rhombohedral IrCdSr₃O₆ (R-3c), +1.6% biaxial strain in the (0001) plane, other dimensions held | DFT-LDA | magnetic moment per atom 0.08 Bohr magnetons per atom
trigonal HgCd₅Se₆ (P3m1) | Stillinger-Weber (force field) (remark: without LO-TO splitting) | highest optical phonon frequency at Γ 258 cm^-1
tetragonal AlLuO₃ (I4/mcm) | PW91 | calculated energy gap 4.00 eV
tetragonal ordered Ba₀.₅Ca₀.₅CuSe₂ (P4/mmm), on the lattice of SrCaCu2Se4 | GGA-PBE | calculated energy gap 0.00 eV
monoclinic RhSi (P2₁/c) | r²SCAN | calculated energy gap 0.00 eV
BaSrHf2O6 (Amm2) | r²SCAN | V/N 14.1 Å³/atom
layered hexagonal ScN | GGA-PBE (remark: without LO-TO splitting) | highest optical phonon frequency at Γ 496 cm^-1 [expt.: ScN (Fm-3m): highest zone-centre phonon = 340.7 cm⁻¹ (film, spectroscopic ellipsometry)]
monoclinic Pb₂O₃ (P2₁/c), +1.2% uniaxial strain along [100] | GGA-PBE (remark: doubtful) | m_e* 1.60 m0
rhombohedral Bi₂Se₃, -0.8% biaxial strain in the (0001) plane | GFN1-xTB (tight binding) | energy difference ΔE with respect to the unstrained lattice 0.765 meV atom⁻¹ | average in-plane stress (tensile positive) -0.602 GPa
tetragonal Ni₃Pt₃CoMn (P-4m2) | GGA-PBEsol (remark: doubtful: it includes the strain energy of another functional's geometry) | formation energy -0.12 eV per atom
tetragonal ordered Hf₀.₅Zr₀.₅N (P4/mmm) | GGA-PBE | lowest zone-center optical phonon frequency (negative if imaginary) 166.2 cm^-1
hexagonal Hf₃Sc (P6₃/mmc), +0.8% uniaxial strain along [0001] | GGA-PBE | V/N 22.7 Å³/atom